Simulation summary

At the GGA-PBEsol level, PtRh2W3 (P4/mmm) (remark: without LO-TO splitting) shows a highest optical phonon frequency at Γ of 204 1/cm.
At the r²SCAN level, BeZn4S4Te (R3m) (-2.4% uniaxial strain along [11-20]) (remark: without LO-TO splitting) shows a highest optical phonon frequency at Γ of 594 1/cm.
At the MACE-MPA-0 (machine-learned potential) level, KRbH2I4 (I222) (remark: without LO-TO splitting) shows a highest optical phonon frequency at Γ of 820 1/cm.
At the r²SCAN level, In3GaN4 (P-43m) (remark: without LO-TO splitting) shows a highest optical phonon frequency at Γ of 612 1/cm.
At the MACE-MPA-0 (machine-learned potential) level, Mn3CrHf2 (R-3m) (-1.5% uniaxial strain parallel to [1-100]) (remark: without LO-TO splitting) shows a highest optical phonon frequency at Γ of 341 1/cm.
At the r²SCAN level, BiFeLa3 (R3m) ((0001) plane strained biaxially by +2%, remaining dimensions unchanged) (remark: without LO-TO splitting) shows a highest optical phonon frequency at Γ of 136 1/cm.
At the DFT-LDA level, Ga4ZrSc (F-43m) (remark: without LO-TO splitting) shows a highest optical phonon frequency at Γ of 313 1/cm.
According to r²SCAN, chalcopyrite CuBSe2 ((001) plane strained biaxially by +1.5%, remaining dimensions unchanged) (remark: without LO-TO splitting) has a highest optical phonon frequency at Γ of 561 1/cm.
At the MACE-MPA-0 (machine-learned potential) level, MgTiGa6 (P4/mmm) (remark: without LO-TO splitting) shows a highest optical phonon frequency at Γ of 229 1/cm.
At the HSE level, Rh2TaB4 (Immm) (remark: without LO-TO splitting) shows a highest optical phonon frequency at Γ of 763 1/cm.
According to HSE, ZnCaAsN (P4/nmm) (remark: without LO-TO splitting) has a highest optical phonon frequency at Γ of 774 1/cm.
At the r²SCAN level, ZnBe3S2Se2 (R3m) (-3% isotropic strain within the (0001) plane) (remark: without LO-TO splitting) shows a highest optical phonon frequency at Γ of 628 1/cm.
At the Tersoff (force field) level, SiC (P3m1) (+1.5% isotropic strain within the (11-20) plane) (remark: without LO-TO splitting) shows a highest optical phonon frequency at Γ of 980 1/cm. Measurements on unstrained SiC (3-layer polytype, F-43m) find a highest zone-centre phonon of 795 cm⁻¹ (Raman).
At the r²SCAN level, MnCu2Ba2O2Se2 (I4/mmm) (remark: without LO-TO splitting) shows a highest optical phonon frequency at Γ of 415 1/cm.
At the PET-OMat-S (machine-learned potential) level, SrCa2F6 (P-31m) (+1.6% biaxial strain in the (0001) plane) (remark: without LO-TO splitting) shows a highest optical phonon frequency at Γ of 369 1/cm.
At the DFT-LDA level, CdPbAg2Cl6 (R3) (remark: without LO-TO splitting) shows a highest optical phonon frequency at Γ of 266 1/cm.
According to GGA-PBEsol, PdTa (P4/nmm) (+1.6% uniaxial strain parallel to [100]) (remark: without LO-TO splitting) has a highest optical phonon frequency at Γ of 194 1/cm.
According to r²SCAN, BiHgBaH (P4/nmm) (remark: without LO-TO splitting) has a highest optical phonon frequency at Γ of 655 1/cm.
According to MACE-MPA-0 (machine-learned potential), Ba3Ti2Se6 (I4/mmm) (remark: without LO-TO splitting) has a highest optical phonon frequency at Γ of 244 1/cm.
At the PET-MAD-S 1.6 (machine-learned potential) level, PdMoNb2 (P4/mmm) (remark: without LO-TO splitting) shows a highest optical phonon frequency at Γ of 229 1/cm.
At the r²SCAN level, rhombohedral NbKO3 (R3m) (remark: without LO-TO splitting) shows a highest optical phonon frequency at Γ of 592 1/cm. In experiments on NbKO3 (R3m), the highest zone-centre phonon is 600 cm⁻¹ (A1(TO) frequency).
According to GGA-PBEsol, Pd2TlRbCs2S4 (Cm) (+1.12% shear, axes [001] and [010]) (remark: without LO-TO splitting) has a highest optical phonon frequency at Γ of 322 1/cm.
At the GGA-PBEsol level, NaAgLiSb (P63mc) (+0.5% biaxial strain in the (0001) plane) (remark: without LO-TO splitting) shows a highest optical phonon frequency at Γ of 326 1/cm.
At the GGA-PBEsol level, Ni4MnSc (F-43m) (remark: without LO-TO splitting) shows a highest optical phonon frequency at Γ of 387 1/cm.
According to r²SCAN, AlFe (Imma) (+3% isotropic strain within the (001) plane) (remark: without LO-TO splitting) has a highest optical phonon frequency at Γ of 374 1/cm.
According to rVV10, Mo3SnS7Te (P3m1) (remark: without LO-TO splitting) has a highest optical phonon frequency at Γ of 415 1/cm.
According to GGA-PBEsol, ZnGaInO4 (R3m) (-1.5% uniaxial strain parallel to [11-20]) (remark: without LO-TO splitting) has a highest optical phonon frequency at Γ of 626 1/cm.
At the SevenNet-0 (machine-learned potential) level, LaHTe2 (P21/m) (remark: doubtful: it relaxed to a cell whose proportions differ from the given one's by over 8%; without LO-TO splitting) shows a highest optical phonon frequency at Γ of 1827 1/cm.
According to GGA-PBEsol, NbHfZrN3 (P3m1) (-2.25% isotropic strain within the (0001) plane) (remark: without LO-TO splitting) has a highest optical phonon frequency at Γ of 563 1/cm.
According to r²SCAN, ZnSrB2O5 (C2) (remark: without LO-TO splitting) has a highest optical phonon frequency at Γ of 1364 1/cm.
At the GGA-PBEsol level, Zn2Ru2CaB (P4/mmm) (remark: without LO-TO splitting) shows a highest optical phonon frequency at Γ of 526 1/cm.
At the SevenNet-l3i5 (machine-learned potential) level, PdPtHfZn (F-43m) (remark: without LO-TO splitting) shows a highest optical phonon frequency at Γ of 138 1/cm.